compound & symmetry & theory & remark & formation energy [eV/atom] & lab value \\
\hline
B1 In1 P1 Sb1 & P3m1 & PET-OMAD-S (machine-learned potential) & - & -0.02 & - \\
C1 P1 Zr2 & P-3m1 & PBEsol & - & -1.02 & - \\
tantalum vanadium nitride TaVN & P4/nmm & PBE & - & -0.86 & - \\
hafnium platinum silicide HfPtSi & F-43m & AM05+SOC & - & -1.03 & - \\
Al1 As1 B2 P2 & P3m1 & PBE & - & -0.08 & - \\
B1 P1 & P-6m2 & SevenNet-l3i5 (machine-learned potential) & - & 1.02 & B1 P1 (cubic, F-43m): formation enthalpy -115.5 kJ/mol, or -0.5985 eV/atom (298 K) \\
Cr3W & Fm-3m & PBEsol & - & 0.07 & - \\
MgHgSe2 & P3m1 & PBEsol & - & -0.69 & - \\
IrCu & P4/mmm & r2SCAN & doubtful: it includes the strain energy of another functional's geometry & 0.27 & - \\
C1 Li2 P2 & I4/mmm & PBEsol & - & 0.04 & - \\
ScCdGe & P63mc & SCAN & doubtful: it includes the strain energy of another functional's geometry & -0.41 & - \\
wurtzite CdTe & P6_3mc & MACE-MPA-0 (machine-learned potential) & - & -0.49 & CdTe (F-43m): formation enthalpy -23.5 kcal/mol (298 K) \\
MgZn2S3 & P3m1 & PET-OMAD-S (machine-learned potential) & - & -1.01 & - \\
TiAg intermetallic & P4/nmm & PBEsol & - & -0.08 & formation enthalpy -3.199 kJ/mol (powder, direct synthesis calorimetry) \\
tungsten ruthenium nitride WRuN & P4/nmm & LDA & - & -0.29 & - \\
ordered In0.5Ga0.5P & P3m1 & r²SCAN+rVV10 & doubtful: it includes the strain energy of another functional's geometry & -0.38 & - \\